DFT results

Q: What does GFN1-xTB (tight binding) give for ordered InP$_{0.5}$As$_{0.5}$ (P3m1) (remark: without LO-TO splitting)?
A: The highest optical phonon frequency at Γ is 342 cm-1.

Task: estimate the HISS result for CaPtSn (P4/nmm) (remark: without LO-TO splitting).
Answer: highest optical phonon frequency at Γ 201 cm-1

Task: estimate the PET-MAD-S 1.6+D3(BJ) (machine-learned potential) result for hydrogen bromide phase III (Cmc2$_{1}$) (remark: without LO-TO splitting).
Answer: highest optical phonon frequency at Γ 2329 cm-1

Task: estimate the PET-MAD-S 1.6 (machine-learned potential) result for HgInPTe (R3m) (+3% biaxial strain parallel to (10$\bar{1}$0), zero out-of-plane strain) (remark: without LO-TO splitting).
Answer: highest optical phonon frequency at Γ 277 cm-1

Task: estimate the PBEsol result for NbTiSi (P$\bar{6}$2m) (remark: without LO-TO splitting).
Answer: highest optical phonon frequency at Γ 488 cm-1

Q: What does GFN1-xTB (tight binding) give for CaF2-type nickel disilicide (+0.75% (110) biaxial strain) (remark: without LO-TO splitting)?
A: The highest optical phonon frequency at Γ is 196 cm-1.

Task: estimate the r²SCAN+rVV10 result for ordered HfS$_{0.5}$Se$_{1.5}$ (P$\bar{1}$) (remark: without LO-TO splitting).
Answer: highest optical phonon frequency at Γ 301 cm-1

Q: What does r2SCAN give for rhombohedral barium bismuthate (uniaxial [0001] strain of +1.6%) (remark: without LO-TO splitting)?
A: The highest optical phonon frequency at Γ is 511 cm-1.
In experiments on unstrained BaBiO3 (monoclinic distorted perovskite, C2/m), the highest zone-centre phonon is 570 cm⁻¹ (Raman scattering).

Q: What does HSE06 give for rocksalt magnesium selenide (Fm$\bar{3}$m) (uniaxial strain ∥ [111]: -3%, transverse dimensions constant) (remark: without LO-TO splitting)?
A: The highest optical phonon frequency at Γ is 201 cm-1.

Q: What does SevenNet-l3i5 (machine-learned potential) give for EuAg$_{2}$Zn$_{2}$ (I4/mmm) (in the unit cell of CaAg$_{2}$Zn$_{2}$) (remark: without LO-TO splitting)?
A: The highest optical phonon frequency at Γ is 187 cm-1.

Task: estimate the HSE03 result for TiTaSb (I4/mmm) (remark: without LO-TO splitting).
Answer: highest optical phonon frequency at Γ 251 cm-1

Task: estimate the PET-MAD-S 1.6 (machine-learned potential) result for ZnHfF$_{6}$ (R$\bar{3}$) (remark: without LO-TO splitting).
Answer: highest optical phonon frequency at Γ 635 cm-1

Task: estimate the HSE06 result for HgF2 (Pnma) (+1% uniaxial strain along [100]) (remark: without LO-TO splitting).
Answer: highest optical phonon frequency at Γ 373 cm-1

Q: What does PBEsol give for LiYPdSi (F$\bar{4}$3m) (remark: without LO-TO splitting)?
A: The highest optical phonon frequency at Γ is 360 cm-1.

Q: What does HSE06 give for K$_{2}$Li$_{4}$BiSb (Pmm2) (remark: without LO-TO splitting)?
A: The highest optical phonon frequency at Γ is 393 cm-1.

Task: estimate the PET-OMat-S (machine-learned potential) result for Ti$_{3}$Sn (Pm$\bar{3}$n) (remark: without LO-TO splitting).
Answer: highest optical phonon frequency at Γ 297 cm-1

Task: estimate the PBEsol result for BiCuHfS4 (Imma) (remark: without LO-TO splitting).
Answer: highest optical phonon frequency at Γ 347 cm-1

Task: estimate the r2SCAN result for Cs$_{2}$KRbTe$_{2}$ (P$\bar{4}$m2) (remark: without LO-TO splitting).
Answer: highest optical phonon frequency at Γ 91 cm-1

Q: What does PBEsol give for BaGa5 (P6/mmm) (remark: without LO-TO splitting)?
A: The highest optical phonon frequency at Γ is 172 cm-1.

Task: estimate the r2SCAN result for wurtzite manganese(II) oxide (remark: not the ground state; without LO-TO splitting).
Answer: highest optical phonon frequency at Γ 442 cm-1
Experiment gives MnO (antiferromagnetic, rhombohedrally distorted rocksalt, Fm-3m) a highest zone-centre phonon of 292 cm⁻¹ (single crystal, 5 K, far-infrared reflectivity).

Q: What does r2SCAN give for MgTiRhAl (F$\bar{4}$3m) (remark: without LO-TO splitting)?
A: The highest optical phonon frequency at Γ is 370 cm-1.

Task: estimate the r2SCAN result for zincblende Si$_{0.5}$Ge$_{0.5}$ (shear strain of +3.6% between the [001] and [110] directions) (remark: without LO-TO splitting).
Answer: highest optical phonon frequency at Γ 422 cm-1
Experiment gives Si0.5Ge0.5 (diamond-type random alloy, Fd-3m) a highest zone-centre phonon of 490 cm⁻¹ (film, 300 K, Raman scattering).

Q: What does PET-MAD-S 1.6 (machine-learned potential) give for B$_{3}$N$_{2}$P (I$\bar{4}$m2) (pressure: 12 GPa) (remark: without LO-TO splitting)?
A: The highest optical phonon frequency at Γ is 1094 cm-1.

Task: estimate the r2SCAN result for AgCuBi (C2/m) (remark: without LO-TO splitting).
Answer: highest optical phonon frequency at Γ 183 cm-1